EuAl2Si2 [P-3m1] / PET-OMat-S (machine-learned potential) / atomic volume 21.5 Å3/atom; vs measured: volume 21.98 Å³/atom (293 K, diffraction)
BiAsSe2Te [R3m], cell parameters taken from BiSbSe2Te / PET-OMAD-S+D3(BJ) (machine-learned potential) (remark: without LO-TO splitting) / maximum zone-center phonon frequency (no LO-TO splitting) 194 cm-1
In2NAs [R3m], +3% (11-20) biaxial strain / DFT (PBE) / lattice constant a 3.991 Å / c 20.62 Å / ρ 5.748 g/cc / ⟨d_NN⟩ 2.337 Å / minimum distance from N to its nearest neighbors 2.209 Å / maximum first-shell N–neighbour separation r_max 2.416 Å
MnSe [Cmc21] / r2SCAN0 / maximum local spin moment 4.464 μ_B
ZrSc5N6 [C2/m], cell parameters taken from ZrTi5N6 / DFT (PBE) (remark: doubtful) / density of states N(E) averaged over approximately E_F ± 0.4 eV 0.110 states/eV per atom
ZrTi3Si4 [Pm], +1.2% (001) biaxial strain / DFT-LDA / density of states N(E) averaged over approximately E_F ± 0.2 eV 0.311 states/eV per atom
Pb2CGe [P-4m2] / PET-OMAD-S (machine-learned potential) / C44 21.53 GPa
CdGe2I6 [P-3m1], +2% (0001) biaxial strain / rev-vdW-DF2 / lattice constant a 4.329 Å / c 20.41 Å / ρ 5.108 g/cc / ⟨d_NN⟩ 3.034 Å / minimum distance from Ge to its nearest neighbors 3.037 Å / maximum first-shell Ge–neighbour separation r_max 3.039 Å
CuAuBrI [Pmm2], at a pressure of 1.5 GPa / DFT (PBEsol) / maximum first-shell Cu–neighbour separation r_max 2.533 Å / change in cell volume -2.917 %
GeCTe4 [Cc] / DFT (PBE) / harmonic mean of the directional hole effective masses 0.327 mₑ
K2CuGaCl6 [Fm-3m] / DFT (PBEsol) / ρ 3.094 g/cc / ⟨d_NN⟩ 2.610 Å / lattice constant a 9.693 Å / ⟨d_NN⟩ (Cu site, 6-fold coordination) 2.446 Å
W2SSe3 [P-3m1], at a pressure of 1 GPa / DFT (PBE) / computed band gap E_g 0.64 eV
GeSiC2 [P3m1], ε_biax = +2% in the (0001) plane, all other strains zero / DFT-LDA / strain energy per atom 14.82 meV per atom / average in-plane stress (σ_xx + σ_yy)/2 (tensile > 0) 10.30 GPa
MnS [P63/mmc], cell parameters taken from MnSe / DFT (PBE) / magnetic moment per atom 2.37 μB per atom
MoSbI [P-6m2] / DFT (r2SCAN) / computed band gap E_g 0.00 eV
MgCu2ZrO4 [P-6m2] / PET-OMat-S (machine-learned potential) / C44 16.63 GPa